Compound & Symmetry & System & Functional & Remark & Result & observed \\
\hline
Hf$_{4}$LiTe$_{8}$ & C2/m & - & r²SCAN & - & density 7.36 g/cm³; energy above competing phases -3 meV/atom; cohesive energy 4.49 eV/atom; states at Fermi level 0.34 per eV per atom & - \\
TiW$_{7}$ & R$\bar{3}$m & spin-orbit: if heavy & the Boltzmann equation for a metal (on r²SCAN's electron-phonon coupling, with PBEsol's spin-orbit correction) & - & phonon-limited resistivity at 300 K in r2SCAN, with any correction for spin-orbit coupling 6.59 μΩ cm; phonon-limited resistivity at 300 K along the best direction 6.37 μΩ cm; ratio of the highest to the lowest resistivity by direction 1.05; mean free path of electrons at 300 K in r2SCAN, with any correction for spin-orbit coupling 19.0 nm; Drude lifetime of the electrons at 300 K in r2SCAN, with any correction for spin-orbit coupling 22.5 fs; resistivity at 300 K of a square wire 8 nm wide in r2SCAN, with any correction for spin-orbit coupling 16.9 μΩ cm & - \\
BaFGeIn & P3m1 & - & HSE06 with spin-orbit coupling where it matters, at 300 K & - & density-of-states mass of the electrons in HSE06 0.19 mₑ & - \\
BaLa$_{2}$O$_{2}$ & I4/mmm & - & r²SCAN & - & formation energy -2.5 eV per atom & - \\
KCrV2O7 & P2/c & - & Boltzmann equation in r²SCAN+U & without scattering by spins & ratio of the best direction's lattice thermal conductivity to the worst's at 300 K by the Boltzmann equation in r2SCAN+U 5.10; lattice thermal conductivity in its worst direction at 300 K by the Boltzmann equation in r2SCAN+U 1.17 W/(m K); mean lattice thermal conductivity at 300 K by the Boltzmann equation in r2SCAN+U 3.94 W/(m K); mean lattice thermal conductivity in r2SCAN+U at 300 K in grains of 20 nm 2.28 W/(m K) & - \\
MgO$_{6}$SiTe & P$\bar{3}$1c & - & r²SCAN & - & formation energy -2.2 eV per atom & - \\
ε-NTi$_{2}$ & P4$_{2}$/mnm & - & r²SCAN+DMFT at 600 K with no U on the anions & - & weight of the conductivity under 0.5 eV by DMFT, as a share of the bands' 92 %; daylight transmittance of a metal's 10 nm film by DMFT 25 %; solar absorptance of a flat surface by DMFT 46.7 %; absorption coefficient at 5000 nm by DMFT 34.3 per μm; reflectance at 5000 nm by DMFT 90 %; paramagnet's gap in DMFT's optics 0.0 eV & - \\
As$_{2}$TeY$_{3}$ & P$\bar{3}$m1 & - & phonons alone in r²SCAN, at 300 K & - & mean free path of electrons at 300 K in r2SCAN 15.4 nm & - \\
Mo2MnB2 & P4/mbm & - & GGA-PBEsol & - & largest spin polarisation along any direction of a current that phonons alone scatter 0.00 %; size of the mean spin polarisation of a current that phonons alone scatter 0.00 %; phonon-limited resistivity at 300 K along the best direction 26.44 μΩ cm & - \\
Hf2Cd & I4/mmm & - & r²SCAN & - & magnetic moment 0.0 μB per atom & - \\
B$_{4}$TiY & P6/mmm & - & linear response in r²SCAN & - & electron-phonon coupling λ 0.27 & - \\
H$_{3}$KMg & Pm$\bar{3}$m & - & r²SCAN & - & calculated least direct gap 5.30 eV & - \\
Si2BP & I-42d & (100) surface & r²SCAN+rVV10 & - & surface energy 1.9 J/m² & - \\
Hf$_{2}$N$_{3}$Sc & P$\bar{3}$m1 & - & Eliashberg theory (on r²SCAN's linear response, with PBEsol's spin-orbit correction) & - & Sommerfeld coefficient γ in r2SCAN, with any correction for spin-orbit coupling 5.73 mJ/(mol K²); superconducting temperature by anisotropic Eliashberg theory in r2SCAN, with any correction for spin-orbit coupling 5.6 K; electron-phonon coupling λ 0.617; superconducting temperature by isotropic Eliashberg theory in r2SCAN, with any correction for spin-orbit coupling 5.2 K; spread of the superconducting gap over the Fermi surface in r2SCAN, with any correction for spin-orbit coupling 53 %; London penetration depth without defects in r2SCAN, with any correction for spin-orbit coupling 36 nm & - \\
N$_{6}$YZr$_{4}$ & C2/m & (131)-oriented surface & r²SCAN & - & work function 2.5 eV & - \\
BaO$_{12}$Sr$_{3}$Ti$_{4}$ & P4/mmm & - & DD-r²SCANH with spin-orbit coupling & - & calculated band gap 3.7 eV & Ba0.25Sr0.75TiO3 (alloy, Pm-3m): band gap = 3.4 eV (film, UV-vis spectrophotometry) \\